First-principles data

AlAg (R3̄m, #166) was studied in PBEsol, where its computed band gap equals 0.00 eV.
Within PBEsol, Al₂PAs (R3m, #160) is found to have an elastic constant C13 of 42.11 GPa, an elastic constant C33 of 153.4 GPa and an elastic constant C44 of 37.61 GPa.
In experiments on Fe2O3 (C2/c), the volume is 10.07 Å³/atom (293 K, diffraction). Fe₂O₃ (ferric oxide) (R3̄c, #167) was studied in PET-OMat-S (machine-learned potential), where its volume equals 10.6 Å³/atom.
Within LDA, BaPbZr₂O₆ (Pmm2, #25) is found to have a computed widest gap near the Fermi level of 3.214 eV and a computed gap between filled and empty levels of 3.214 eV.
Within rev-vdW-DF2, a neutral Ga vacancy (VGa) (site 5 of 8) in Ga₂TeSe (P3m1, #156) (48-atom cell, chemical potentials of the pure elements) (remark: doubtful: it includes the strain energy of another functional's geometry) is found to have a defect formation energy of 2.01 eV.
A neutral S vacancy (VS) (site 4 of 5) in W₂Mo₂S₅Se₃ (P3m1, #156) (36-atom cell, chemical potentials of the pure elements) was studied in r²SCAN+D3(BJ), where its defect formation energy equals 3.66 eV.
Within rVV10, Ga at a substitutional site (GaSi) in β-tin silicon (site fraction 1/32) (remark: doubtful: it includes the strain energy of another functional's geometry) is found to have a substitution energy of 0.19 eV.
The (110) surface plane of LiFe₂ZnAs₂ (Pmma, #51) (d_slab = 3.8 Å) was studied in vdW-DF (remark: doubtful), where its work function equals 4.21 eV.
Within r2SCAN, the (100) surface of SrCu2Sb2 (P4/nmm) (9.0 Å film) is found to have a work function of 4.08 eV.
A Cd-on-In substitution (CdIn) in Mg₅In (P6̄2m, #189) (site fraction 1/6) was studied in PBEsol (remark: doubtful), where its density of states within about 0.4 eV of the Fermi level equals 0.365 states/eV per atom.
AuInSn (C2/m, #12) was studied in PET-OMAD-S (machine-learned potential), where its volume equals 23.3 Å³/atom.
Within r2SCAN, the (001) surface of MnP-type PdGe (Pnma) (12.7 Å film) is found to have a density of states within about 0.2 eV of the Fermi level of 0.418 states/eV per atom.